DFT results

We ran PET-MAD-S 1.6 (machine-learned potential) on zinc-blende GaAs and found that its Vickers hardness (empirical estimate) is 6.155 GPa, its longitudinal speed of sound in a polycrystal is 4.718 km/s, its transverse speed of sound in a polycrystal is 2.784 km/s and its elastic Debye temperature is 323.7 K. Experimentally, it has a Knoop hardness of 7.35 GPa (Knoop microindentation), a longitudinal speed of sound of 5.2 km/s (293 K), a transverse speed of sound of 3.35 km/s (single crystal, 300 K, piezoelectrically active shear mode) and a Debye temperature of 346 K (zincblende, from elastic constants).